Calculated properties

r2SCAN predicts that the Mg₅Ag₃ (110) surface (I4/mcm, no. 140) has an E_surf of 0.93 J/m2.
r2SCAN+rVV10 predicts that Co6C13O12S2 (Cc) has a cell volume per atom of 15.1 A^3/atom. In the lab, Co6C13O12S2 (Cc) shows a volume of 16.59 Å³/atom (diffraction).
r2SCAN predicts that a neutral Ca vacancy in Ca₂MgAg₃ (P6₃/mmc, no. 194) (at the Ca-rich extreme) has a formation energy of 1.14 eV.
r2SCAN predicts that Na₄AlHfSi₂O₈(PO₄) (Cc, no. 9) has a theoretical band gap of 5.01 eV.
r2SCAN predicts that HfCoPt₂ (P4/mmm, no. 123) has an E_surf for the lowest-energy termination of the most easily formed face of 1.87 J/m2 and a WF of the most easily formed facet in its most stable termination of 4.91 eV.
RPBE predicts that the Cr3S4-type FeTi₂S₄ (001) surface has a hydrogen adsorption energy calculated with the RPBE functional of 0.68 eV.
r2SCAN+rVV10 gives BiSc6Se5 (C2/m) a K0 of 85 GPa.
G0W0 with spin-orbit coupling predicts that GeSb₄Se₇ (P3̄m1, no. 164) has a theoretical band gap of 0.34 eV.
r2SCAN+rVV10 predicts that Ba2Sb3 (P21/c) has a density ρ of 5.68 g/cm3, a decomposition energy ΔEd (compound minus competing phases) of -13 meV atom⁻¹ and a cohesion energy of 3.62 eV per atom.
r2SCAN+rVV10 predicts that B1 HfN has a formation enthalpy of -1.97 eV per atom. When HfN (Fm-3m) is measured, the formation enthalpy is -1.91 eV/atom (B1, 298 K).
r2SCAN+rVV10 gives BaZrTe₃ (Pnma, no. 62) a lowest E_f (antisite pair) of 3.15 eV.
r2SCAN predicts that the Hf₅Ge₃ (101̄0) surface (P6₃/mcm, no. 193) has an E_surf of 1.90 J/m2.
r2SCAN predicts that Ti₂NiAl₃ (P6₃/mmc, no. 194) has a net magnetization of 0.42 μB per atom.
r2SCAN gives YCo₃ (Cmcm, no. 63) a lowest E_f (antisite pair) of 1.88 eV.
the study of adsorption in HSE06 (starting from r2SCAN's structures) predicts that the Pb₂Ti₃O₈ (100) surface (C2/m, no. 12) has a ΔE_H* (HSE06) of 0.39 eV.
r2SCAN for the defects, against the other code's G0W0 band edges predicts that BaO₃ (Aea2, no. 41) has a p-type doping limit above the G0W0 VBM of 0.43 eV.
r2SCAN+rVV10 predicts that In₂₄RhAs₇Se₂₄ (Cm, no. 8) has a net magnetization of 0.00 μB per atom.
r2SCAN predicts that Ba₂₄BiSc₂₃O₆₀ (Pm, no. 6) has a net magnetization of 0.00 μB per atom.
RPBE predicts that the (100) surface of IrHgIn3 (Pm-3m) has a hydrogen adsorption energy calculated with the RPBE functional of -0.55 eV.
r2SCAN gives the (101) surface of OsS2 (Pnnm) a VBM depth below vacuum of 4.75 eV.
r2SCAN gives LiIrO₃ (Pmma, no. 51) a net magnetization of 0.00 μB per atom.
r2SCAN gives a neutral C vacancy in Zr₂Al₃C₄ (P6₃/mmc, no. 194) (at the C-rich extreme) a formation energy of 2.09 eV.
r2SCANh predicts that Ag₁₆HgZn₇Si₈Se₃₂ (I4̄, no. 82) has a theoretical band gap of 1.92 eV.
r2SCAN gives GdHgCd₂ (Cmcm, no. 63) a density ρ of 10.23 g/cm3, a decomposition energy ΔEd (compound minus competing phases) of 6 meV atom⁻¹, a cohesion energy of 2.02 eV per atom and a total DOS at the Fermi energy of 0.48 per eV per atom.
r2SCAN+rVV10 predicts that pyrite-type ZnSe₂ has a G-modulus of 33 GPa and a Young's modulus of elasticity of 86 GPa.
r2SCAN gives Ti₃PbB (Pm3̄m, no. 221) a density ρ of 7.37 g/cm3, a decomposition energy ΔEd (compound minus competing phases) of 40 meV atom⁻¹, a cohesion energy of 5.02 eV per atom and a total DOS at the Fermi energy of 0.63 per eV per atom.
r2SCAN+U+rVV10 predicts that the Pb₅Ti₅O₁₄ (010) surface (P1, no. 1) has an E_surf of 0.96 J/m2.
r2SCAN+rVV10, for its lowest face gives Sb₄Se₃S₃ (Pmc2₁, no. 26) a surface formation energy per unit area of 0.23 J/m2.
r2SCAN gives the Zr₈Pd₃In (106) surface (P4/mmm, no. 123) a work function of 3.94 eV.
r2SCAN0 predicts that Sr₂₄Hf₅MoO₃₆ (P3̄, no. 147) has a formation enthalpy of -3.15 eV per atom.
the study of a defect (r2SCAN, against HSE06's band edges) gives interstitial Co in ZrO2 (Pca21) a defect formation energy (DFE) with EF at the center of the band gap, under defect-favoring growth conditions of 2.62 eV and an energy to form the interstitial from its elemental reservoir at a mid-gap Fermi level of 2.62 eV.
r2SCAN gives the (001) surface of Zr3CuO (Cmcm) a work function of 3.05 eV.